Calculated properties

[revTPSS] OsSb2 (osmium antimonide) (space group Pnnm, no. 58): V/N = 21.2 Å³ per atom [measured: volume = 20.95 Å³/atom (diffraction)]
[HSE06] KPSSe2 (space group Immm, no. 71): V/N = 30.6 Å³ per atom
[MACE-MPA-0+D3(BJ) (machine-learned potential)] Cu2ThBr6 (copper thorium bromide) (space group P-31m, no. 162): V/N = 27.4 Å³ per atom
[r2SCAN] Cd2Zn3Se4Te (space group Imm2, no. 44), same cell size and shape as Mg2Zn3Se4Te: average nearest-neighbour interatomic distance = 2.516 Å, avg. NN distance at the Cd site (4 neighbors) = 2.650 Å
[PBEsol] Ag2ScF5 (silver scandium fluoride) (space group Immm, no. 71), at p = 6 GPa: low-frequency dielectric constant = 9.4
[r2SCAN] Sn3NO4F3 (space group R3, no. 146), at p = 2.5 GPa (remark: without LO-TO splitting): highest optical phonon frequency at Γ = 1363 1/cm
[PBEsol] CsIrSe2 (cesium iridium selenide) (space group R3m, no. 160): V/N = 24.9 Å³ per atom
[evGW@r2SCAN] Cd3S2Te (space group Imm2, no. 44): calculated minimum direct energy gap = 1.767 eV
[r2SCAN-L] Zr3Cu intermetallic (space group P4/mmm, no. 123): formation energy from the elements = -0.08 eV atom⁻¹
[PBEsol+SOC] Mn2FeSi (manganese iron silicide) (space group F-43m, no. 216) (remark: not the ground state; doubtful): density of states within about 0.2 eV of the Fermi energy = 0.462 states/eV per atom, maximum local spin moment = 2.646 Bohr magnetons, largest absolute orbital contribution to an atom's magnetic moment = 0.014 Bohr magnetons
[PBEsol] rhombohedral BaTiO3 (space group R3m), +0.5% uniaxial strain along [11-20]: lowest zone-center optical phonon frequency (negative if imaginary) = 150.8 1/cm, directionally averaged lattice thermal conductivity κ_L at room temperature = 5.922 W m-1 K-1, 300 K lattice thermal conductivity (LTC) transverse to the c axis = 5.987 W m-1 K-1, lattice thermal conductivity parallel to c (300 K) = 5.792 W m-1 K-1, direction-averaged lattice contribution to the thermal conductivity at room temperature with every element isotopically pure = 5.944 W m-1 K-1 [measured: unstrained BaTiO3 (P4mm): thermal conductivity = 0.048 W/(cm K) (polycrystal, 300 K), thermal conductivity = 3.9 W/(m K) (single crystal, in the basal plane, 295 K, frequency-domain thermoreflectance), thermal conductivity = 2.6 W/(m K) (single crystal, along c, 295 K, frequency-domain thermoreflectance)]
[vdW-DF2] RbBiSe2 (space group R-3m) (remark: without LO-TO splitting): highest optical phonon frequency at Γ = 140 1/cm